formula & space group & theory & remark & result & experiment \\
\hline
cubic BRu3Zr & Pm-3m & MS1 & - & average DOS within approximately ±0.2 eV of the Fermi level 0.382 states/eV per atom & - \\
orthorhombic Cd5S3SeTe & Imm2 & DFT-HSE06 & - & formation energy from the elements -0.72 eV per atom & - \\
Ti2Cu2C & R-3m & DFT-HSE06 & doubtful: it includes the strain energy of another functional's geometry & formation energy from the elements -0.37 eV per atom & - \\
Hf2InC & R-3m & DFT-PBEsol & - & resistivity ρ at 300 K 12.3 uOhm cm & Hf2InC (P63/mmc): resistivity = 20 μΩ cm (polycrystal, 295 K) \\
NaK4NBr2 & R-3m & MACE-MPA-0 (machine-learned potential) & doubtful: it relaxed to a cell whose proportions differ from the given one's by over 8%; without LO-TO splitting & highest phonon wavenumber at q = 0 (without LO–TO splitting) 292 cm⁻¹ & - \\
ScW2B6 & P6/mmm & PET-OMat-S (machine-learned potential) & without LO-TO splitting & highest phonon wavenumber at q = 0 (without LO–TO splitting) 842 cm⁻¹ & - \\
rhombohedral Bi2Ga5PSb2 & R3m & r2SCAN+rVV10+SOC & doubtful: it includes the strain energy of another functional's geometry & formation energy from the elements -0.10 eV per atom & - \\
rhombohedral BiSc3Te6 & R3m & r2SCAN+rVV10 & without LO-TO splitting & highest phonon wavenumber at q = 0 (without LO–TO splitting) 249 cm⁻¹ & - \\
Zr7In & Fm-3m & DFT (LDA) & doubtful: it includes the strain energy of another functional's geometry & formation energy from the elements -0.06 eV per atom & - \\
cubic O6Ra2SZn & Fm-3m & DFT-PBEsol & - & average DOS within approximately ±0.2 eV of the Fermi level 0.453 states/eV per atom & - \\
monoclinic SeTe5Zn6 & Cm & DFT-PBEsol & - & polycrystalline shear wave velocity 2.068 km/s; Debye temperature from elastic constants 229.3 K & - \\
τ-MnAl & P4/mmm & DFT (LDA) & doubtful: it relaxed to a cell whose proportions differ from the given one's by over 8% & average DOS within approximately ±0.2 eV of the Fermi level 0.626 states/eV per atom; average vF 4.217 10⁵ m/s; spin polarization around the Fermi energy -40.06 %; maximum local spin moment 1.982 μ_B & MnAl (τ, P4/mmm): ordered moment = 1.94 μB (for Mn) \\
hexagonal CHfNbSn & P-6m2 & PET-MAD-S 1.6 (machine-learned potential) & - & Hill shear modulus 77.18 GPa; Young's modulus E in the Hill approximation 193.5 GPa; C11 218.8 GPa; C12 69.16 GPa; C13 98.98 GPa; C33 206.7 GPa & - \\
rhombohedral CaCoHP & R-3m & DFT-PBEsol & - & K0 93 GPa & - \\
tetragonal La6MnN2Zn & I4/mmm & DFT-r2SCAN & - & average DOS within approximately ±0.4 eV of the Fermi level 0.778 states/eV per atom; spin polarization around the Fermi energy -14.52 %; maximum local spin moment 4.556 μ_B & - \\
monoclinic Ba2BrCIN2 & Cm & DFT-PBEsol & doubtful & hole eff. mass (directional harmonic avg.) 1.384 m_0 & - \\